vdW-DF-cx predicts that ordered Sn$_{0.75}$Si$_{0.25}$C (Amm2) (chemically ordered, Imm2) has a harmonic mean of the directional hole effective masses of 0.279 m_0.
rev-vdW-DF2 gives PtHfSe$_4$ (P$\bar{3}$m1) (ε$_{biax}$ = -0.75% in the (0001) plane) a V/N of 23.0 Å3/atom.
r2SCAN+rVV10 gives 2H-WS$_2$ (P6$_3$/mmc) a V/N of 18.1 Å3/atom. Experiment gives it a volume of 17.68 Å³/atom (diffraction).
PBE gives NiSe (Fm$\bar{3}$m) (ε$_{biax}$ = +1.5% in the (001) plane) a V/N of 16.0 Å3/atom. Experiment gives unstrained NiSe (P63/mmc) a volume of 15.51 Å³/atom (diffraction).
PBE gives AlScO$_3$ (R3c) a harmonic mean of the directional hole effective masses of 1.103 m_0, a Hill shear modulus of 98.37 GPa, a polycrystalline Young's modulus (Hill) of 249.2 GPa, an elastic tensor component C$_{11}$ of 363.6 GPa and an elastic tensor component C$_{12}$ of 164.2 GPa. When AlScO3 (perovskite, Pnma) is measured, the shear modulus is 140 GPa (isotropic aggregate).
SevenNet-l3i5+D3(BJ) (machine-learned potential) predicts that AgH$_4$InO$_4$ (P2/m) has a V/N of 10.1 Å3/atom.
PET-MAD-S 1.6 (machine-learned potential) predicts that TaW2Mo2 (Cm) (+1.12% shear strain between [010] and [100]) has a strain energy per atom of 0.588 meV per atom and a shearing stress (τ) of 1.069 GPa.
PBE predicts that ordered Ge$_{0.625}$Sn$_{0.375}$ (P3m1) (-3.6% axial strain along [0001] at fixed cross-section) has a calculated energy gap of 0.00 eV.
PBEsol gives orthorhombic In$_2$Ba$_2$O$_5$ a calculated energy gap of 0.84 eV. In experiments on it, the optical gap is 2.94 eV (at an unstated temperature, by diffuse reflectance spectroscopy, on a polycrystal).
SevenNet-0 (machine-learned potential) gives In4YSc3N8 (P3m1) (-1% biaxial strain in the (11-20) plane) a strain energy per atom of 1.420 meV per atom and a mean in-plane stress σ$_∥$ (positive = tensile) of -1.419 GPa.
PBEsol predicts that Sr2Zr2Bi3Cl3 (Amm2) has a density of states within about 0.2 eV of the Fermi energy of 0.300 states/eV per atom.
PBE gives cubic perovskite TiPbO$_3$ an elastic tensor component C$_{44}$ of 97.15 GPa, an isotropic Poisson ratio (VRH) of 0.276, a longitudinal sound velocity v$_l$ (polycrystalline) of 6.041 km s⁻¹, a transverse acoustic velocity v$_T$ in polycrystalline form of 3.362 km s⁻¹ and a Debye temperature from elastic wave velocities of 480.3 K. Measurements on it find a C44 of 62 GPa (cubic paraelectric, 783 K). Measurements on TiPbO3 (tetragonal perovskite, P4mm) find a Poisson's ratio of 0.2. Measurements on TiPbO3 (P4mm) find a Debye temperature of 337 K (polycrystal, calorimetric, specific heat).
PBEsol gives Fe$_3$MoSr$_4$O$_{12}$ (P4/mmm) a calculated energy gap of 0.00 eV.
r2SCAN predicts that AlB2-type VB$_2$ has a ΔH$_f$ of -0.77 eV atom⁻¹. Measurements on VB2 (P6/mmm) find a formation enthalpy of -212 kJ/mol (at 298 K, by solute-solvent drop calorimetry).
PBEsol predicts that HfSi$_5$C$_4$Ge$_2$ (Pmm2) (remark: doubtful: the average over energy may be far from the value at the Fermi level itself, and can even change the other way) has a density of states within about 0.4 eV of the Fermi energy of 0.185 states/eV per atom.
rev-vdW-DF2 gives alpha-PbO (P4/nmm) a V/N of 20.5 Å3/atom. Measurements on it find a volume of 19.67 Å³/atom (182 K, diffraction).